| Formula | Space group | System | Method | Remark | Result | lab value |
|---|---|---|---|---|---|---|
| ceria (cerium dioxide) | Fm-3m | -4.5% (110) biaxial strain | r²SCAN | - | energy relative to the unstrained cell 53.96 meV/atom; mean in-plane stress, positive in tension -14.92 GPa | - |
| rhombohedral Ba2LaTaS6 (barium lanthanum tantalum sulfide) | R-3 | - | GW (G₀W₀@HSE06) | - | theoretical band gap 2.29 eV | - |
| Fr2CuAgTiS4 | C222 | -2% uniaxial strain along [010] | PBEsol | - | static permittivity 9.6 | - |
| ZrPtCoAl | F-43m | - | HSE06 | not the ground state | theoretical band gap 0.00 eV | - |
| tetragonal Ca2Sc2Si2O | I4/mmm | - | SevenNet-l3i5 (machine-learned potential) | without LO-TO splitting | top optical phonon 297 cm-1 | - |
| TaNiSi | F-43m | -1% biaxial strain in the (001) plane | MACE-MPA-0 (machine-learned potential) | - | volume 14.8 Å³/atom | - |
| tetragonal intermetallic V2Co3Al | P4/mmm | - | PBEsol | - | transverse speed of sound in a polycrystal 3.510 km/s; elastic Debye temperature 516.2 K | - |
| tetragonal intermetallic BaAgGa6 | P4/mmm | - | PBEsol | - | bulk modulus 62 GPa | - |
| CaF2 | Fm-3m | -1% uniaxial strain along [110] | PBEsol | - | volume 13.2 Å³/atom | unstrained CaF2 (Fm-3m): volume 13.59 Å³/atom (298 K, diffraction) |
| rhombohedral In4GaP3Sb2 | R3m | +1.6% (11-20) biaxial strain | BLYP+D3 | - | volume 30.5 Å³/atom | - |
| cubic intermetallic ScPdAuSn | F-43m | - | PBEsol | - | volume 18.0 Å³/atom | - |
| orthorhombic ZnBiP (zinc bismuth phosphide) | I2_12_12_1 | - | r²SCAN | - | density of states within about 0.2 eV of the Fermi level 0.023 states/eV per atom | - |
| trigonal Cs3RbNa2As2 (cesium rubidium sodium arsenide) | P3m1 | - | PET-OMAD-S (machine-learned potential) | - | elastic constant C44 9.04 GPa; Poisson's ratio (Hill average) 0.258; longitudinal speed of sound in a polycrystal 2.446 km/s; transverse speed of sound in a polycrystal 1.396 km/s; elastic Debye temperature 137.7 K | - |
| orthorhombic intermetallic CaCuZn2Sn | Fmm2 | - | HISS+SOC | - | density of states within about 0.4 eV of the Fermi level 0.347 states/eV per atom | - |
| rocksalt tin monoselenide | Fm-3m | - | MS0 | - | volume 26.8 Å³/atom | volume 27.27 Å³/atom (diffraction) |
| As4Se3SBr4 | Cm | - | HSE06+D3 | - | theoretical band gap 1.77 eV | - |
| hexagonal BaCdOS | P6_3mc | - | PBEsol+U | - | elastic constant C33 64.47 GPa; elastic constant C44 24.42 GPa; Poisson's ratio (Hill average) 0.328; longitudinal speed of sound in a polycrystal 4.009 km/s; transverse speed of sound in a polycrystal 2.029 km/s; elastic Debye temperature 237.8 K | - |
| K2SnCd2Te4 | C2/m | - | HSE06 | doubtful | hole mass (harmonic mean over directions) 0.594 m_e | - |
| cubic Ca3CdO4 (calcium cadmium oxide) | Pm-3m | - | vdW-DF | - | mean electron mass 0.23 m_e | - |
| rhombohedral Cd5S2Te3 | R3m | - | r²SCAN | - | theoretical band gap 0.50 eV | - |
| orthorhombic Sc2GaP (scandium gallium phosphide) | Cmcm | -1% (001) biaxial strain | r²SCAN | - | lattice constant a 3.819 Å; lattice constant b 20.82 Å; lattice constant c 3.866 Å; density 4.117 g/cm³; mean distance to the nearest neighbour 2.538 Å; shortest distance from Ga to its first shell of neighbours 2.530 Å | - |
| α-GeSe | Pnma | -1.5% biaxial strain in the (001) plane | HSE06 | - | theoretical band gap 1.28 eV | unstrained GeSe (Pnma): band gap 1.2 eV (optical) |
| rhombohedral intermetallic Sc2Co3Pt | R-3m | - | SevenNet-l3i5 (machine-learned potential) | - | volume 14.8 Å³/atom | - |
| monoclinic cadmium metastannate | P2_1/m | uniaxial [010] strain of -1.5% | r²SCAN | - | theoretical smallest direct gap 1.394 eV | unstrained CdSnO3 (Pnma): optical gap 3.0 eV (at an unstated temperature) |
| tetragonal Cs2SnI3Br | I4mm | - | LDA | - | hole mass (harmonic mean over directions) 0.090 m_e | - |
| cubic magnesium sulphate | F-43m | - | HSE06+BSE | - | binding energy of the lowest direct exciton 1.982 eV; refractive index at 589 nm with excitons 1.440 | MgSO4 (orthorhombic): refractive index 1.56 (at 589 nm, 298 K) |
| monoclinic Al5AsSb4 | Cm | - | PBEsol | - | volume 27.8 Å³/atom | - |
| ZrTe3 | P21/m | - | HSE06+D3(BJ) | - | theoretical band gap 0.00 eV | band gap 0 eV (monoclinic, a metal, no gap) |
| rhombohedral BaSrS2O6 | R-3 | - | r2SCAN+D4 | - | hole mass (harmonic mean over directions) 4.179 m_e | - |
| monoclinic Ba3Sc2ZrSO8 | C2/m | - | MS-PBEl | - | density of states within about 0.4 eV of the Fermi level 0.511 states/eV per atom | - |
| triclinic HfZrTaNb5S12 | P1 | - | TM | - | mean electron mass 0.47 m_e | - |
| trigonal Ca2CdO3 (calcium cadmium oxide) | P-3m1 | - | r²SCAN | - | volume 13.5 Å³/atom | - |